Crystal, Space group, System, lab value, Functional, Remark, Result
cubic FeVP, F4̄3m, -, -, DFT-PBE, -, "electron mass in the lightest direction 0.48 mₑ; electron mass in the heaviest direction 0.48 mₑ; density-of-states mass of the electrons 0.96 mₑ; electrons' distance to the next band at their edge 1.25 eV; electrons' least distance to the next band, among the states near their edge 1.14 eV; hole mass in the lightest direction 1.09 mₑ"
rhombohedral Na₂N₃Cl, R3̄m, -, -, DFT-HSE06, -, calculated band gap 5.70 eV
rhombohedral LaNaO₂, R3̄m, -, -, r²SCAN+rVV10, without LO-TO splitting, highest zone-center phonon 427 cm-1
tetragonal Bi₂Pd₂Ra, P4/nmm, -, -, "r²SCAN, from the Fermi surface", -, mean plasma frequency 3.91 eV
cubic TlK₂SbS₃, P2₁3, -, -, DFT-PBEsol, -, density 4.06 g/cm³
rhombohedral Y₂CBr₂, R3̄m, -, -, rev-vdW-DF2, -, magnetic moment 0.00 μB/atom
monoclinic BiCaO₂Cl, P2₁/m, -, -, DFT-HSE06, -, calculated least direct gap 4.94 eV
cubic HI, P2₁3, -, -, r²SCAN+rVV10, -, magnetic moment 0.00 μB/atom
Sc2ReTc3, P63/mmc, -, -, DFT-r2SCAN, -, density 9.36 g/cm³; energy above competing phases 6 meV/atom; cohesive energy 6.06 eV/atom; states at Fermi level 0.94 per eV per atom
cubic GaZr₃, Pm3̄m, -, -, anisotropic Eliashberg theory in PBEsol, -, superconducting temperature by anisotropic Eliashberg theory 0.6 K
trigonal PdBa₂, P3̄m1, -, -, anisotropic Eliashberg theory in PBEsol, -, superconducting temperature by anisotropic Eliashberg theory 0.0 K
cubic SnLi, I2₁3, -, "SnLi (P2/m): resistivity 30.1 μΩ cm (323 K, electrical conductivity)", DFT-PBEsol, -, resistivity at 300 K 20.3 μΩ cm
TbNi2As2, P4/nmm, -, -, "PBEsol, Reuss's bound at 300 K", -, Reuss bulk modulus at 300 K by PBEsol 132.9 GPa
rhombohedral CuRuLa₂H₂, R3m, -, -, DFT-r2SCAN, -, volume 18.5 Å³/atom
ZrTiB2, Amm2, -, -, DFT-r2SCAN, the magnetic order is undecided, magnetic moment 0.06 μB/atom
tetragonal BeCu₂, I4/mmm, -, -, DFT-r2SCAN, -, volume 10.2 Å³/atom
monoclinic HfC₂N₄, C2/c, -, -, r²SCAN+rVV10, -, static dielectric constant 11.6
PbSb2O6, P-31m, "temperature: 300, carriers: holes, doping: 19", -, DFT-r2SCAN, -, "holes' deformation potential 4.5 eV; electronic permittivity, as AMSET was given it 4.1; static permittivity, as AMSET was given it 16.1; polar phonon's effective energy 35 meV; longitudinal modulus, as AMSET was given it 169 GPa"
tetragonal Rh₂TbP₂, P4/nmm, -, -, "a learned potential, at 300 K with vibrations, on a structure that the potential relaxed and DFT didn't", -, volume at 300 K with vibrations by a learned potential 15.83 Å³ per atom
perovskite ScHoO₃, -, -, "ScHoO3 (Pnma): band gap 5.95 eV (film, ellipsometry)", DFT-HSE06, 4f levels left out, calculated band gap 6.39 eV
rhombohedral NH₄GeI₃, R3m, -, -, DD-r²SCANH with spin-orbit coupling, -, calculated band gap 1.12 eV
tetragonal InPS₄, I4̄, -, "band gap 3.44 eV, density 3.16 g/cm³ (tetragonal)", DFT-HSE06, -, calculated least direct gap 3.68 eV; density 2.98 g/cm³
orthorhombic Ga₂Ca₅N₄, Cmce, -, -, DFT-r2SCAN, -, least plasma energy over polarisations 0.33 eV; share of sunlight that a flat surface absorbs 71 %; plasmonic quality −ε1/ε2 at 633 nm 0.00; reflectance at 633 nm 22 %; transmittance of daylight through a film 10 nm thick 65 %; contrast of the reflectance between polarisations at 633 nm 18 points
tetragonal Ga₂NbZr₂, P4/mbm, -, -, DFT-r2SCAN, -, largest atomic moment 0.67 μB; magnetisation 0.00 T; size of the spin polarisation at Fermi level 0.0 %; lead of parallel spins over the best other order -14 meV per magnetic atom
rhombohedral VThN₃, R3c, -, -, DFT-r2SCAN, -, calculated band gap 1.38 eV
RbCu3Br4, I222, -, -, DFT-r2SCAN, -, electronic permittivity 3.83
Sn3Sb2Te3, P4/mmm, -, -, DFT-PBE, -, density 6.37 g/cm³; energy above competing phases 48 meV/atom; cohesive energy 2.94 eV/atom; states at Fermi level 0.10 per eV per atom
trigonal NaTaB₂O₆, P3̄1c, -, -, DFT-r2SCAN, -, formation energy -2.73 eV/atom
hexagonal BeLaB, P6̄m2, -, -, DFT-r2SCAN, -, volume 16.5 Å³/atom
tetragonal Ta₄TiC₅, I4/mmm, -, -, "r²SCAN, from the optical spectrum", -, plasma energy of the free electrons 7.32 eV
orthorhombic Be₂PdRh, Cmmm, -, -, DFT-r2SCAN, -, magnetic moment 0.00 μB/atom
monoclinic Zn₂Cs₂Te₅, C2/m, -, -, r²SCAN+rVV10, -, formation energy -0.76 eV/atom